Ni2GaBi (Pmn21) (-1.6% biaxial strain in the (001) plane) was studied in PBE, where its electronic DOS in a window of about ±0.2 eV centered on the Fermi energy equals 0.576 states/eV per atom, its strain energy equals 2.297 meV/atom and its mean biaxial stress (tension positive) equals -1.259 GPa. YLuO3 (P3m1) (-1.5% biaxial strain in the (0001) plane) was studied in LAK, where its cell volume per atom equals 13.3 Å^3/atom. FeSb2 (Pnnm) was studied in PBE, where its cell volume per atom equals 20.6 Å^3/atom. As measured, it has a volume of 20.32 Å³/atom (diffraction). Ag3Co (Pmm2) (+3% axial strain in the [100] direction) was studied in PW91, where its electronic DOS in a window of about ±0.2 eV centered on the Fermi energy equals 0.991 states/eV per atom, its spin polarisation of the electronic states near the Fermi level equals -74.97 % and its largest local spin magnetic moment μ_spin equals 1.779 μB. Within PBE, TiHfPb2S6 (Pmm2) (P = 2 GPa) is found to have a cell parameter a of 4.826 Å, a length of lattice vector b of 9.559 Å, a c-axis length of 5.188 Å, a calculated density of 5.781 g/cm^3, an average nearest-neighbor distance of 2.445 Å and a minimum first-shell distance around Ti of 2.151 Å. Within PBE, MnLa3Br3 (Pm-3m) (remark: not the ground state) is found to have a total magnetic moment per atom of 0.17 μ_B/atom. Within LDA, CsCl-type AlSc (biaxially strained by -1.2% in the (001) plane) is found to have a cell volume per atom of 18.1 Å^3/atom. Within PBEsol, Ni2PdPt3Fe2 (Pmm2) (-0.8% axial strain in the [001] direction) is found to have an electronic DOS in a window of about ±0.2 eV centered on the Fermi energy of 0.922 states/eV per atom, a spin polarisation of the electronic states near the Fermi level of -52.37 %, a largest local spin magnetic moment μ_spin of 3.096 μB, a strain energy of 0.495 meV/atom and a longitudinal stress in uniaxial tension (+) or compression (−) of -1.375 GPa.